FeCuPb$_2$O$_3$S in P4/nmm, tetragonal was studied in MGGAC, where its magnetic moment equals 0.61 μB per atom. Within rVV10, Sb2Se2Te in R3m is found to have a bulk modulus of 38 GPa. Within DFT (PBEsol), α-Pt$_3$Nb (biaxial ε$_∥$ = +0.5%, (100) plane) is found to have a calculated band gap of 0.00 eV. Within r2SCAN meta-GGA, HgZnSSe in P3m1, trigonal (biaxial ε$_∥$ = -4.5%, (10-10) plane) is found to have a calculated smallest direct gap of 0.685 eV. FeTaTe3 in P21/m (spins ferromagnetic) was studied in rev-vdW-DF2, where its volume equals 25.1 Å³ per atom. In the lab, FeTaTe3 (P21) shows a volume of 25.28 Å³/atom (diffraction). Cu$_4$MgCaSr$_2$P$_4$ in C2/m, monoclinic was studied in r2SCAN meta-GGA, where its formation energy equals -0.84 eV per atom. PdK$_2$S$_2$ in Cmc2$_1$, orthorhombic was studied in DFT (PBEsol), where its calculated smallest direct gap equals 1.515 eV. Mn$_2$VZrHf$_2$Si$_4$ in Cm, monoclinic (+2.4% [010] uniaxial strain) was studied in HSE06 hybrid DFT, where its volume equals 15.3 Å³ per atom. Within SCAN, ZnAl2B6 in P6/mmm is found to have a formation energy of 0.04 eV per atom. Within r2SCAN meta-GGA, rubidium tetrafluoroaurate(III) in P4/mmm, tetragonal (external pressure of 2.5 GPa) is found to have a calculated band gap of 0.00 eV. Within DFT (PBEsol), P$_3$Te$_2$S$_2$ in C2/m, monoclinic is found to have a formation energy of 0.15 eV per atom. AgCdTi$_4$ in Pmmn, orthorhombic was studied in DFT-LDA, where its density of states within about 0.4 eV of the Fermi level equals 0.864 states/eV per atom. Within HSE06 hybrid DFT, NiWO4 in P2/c (spins up-down-up-down) is found to have a calculated band gap of 3.82 eV. In experiments on NiWO4 (wolframite, P2/c), the band gap is 2.97 eV. Within r²SCAN-L, PtNO$_2$F$_6$ in Cmmm, orthorhombic is found to have a magnetic moment of 0.10 μB per atom. tetragonal double perovskite AuAgCs$_2$Cl$_6$ (+2.4% [001] uniaxial strain) was studied in B3LYP, where its calculated band gap equals 1.57 eV. Zn$_2$SSe in Cm, monoclinic was studied in HSE06 hybrid DFT, where its calculated band gap equals 2.63 eV.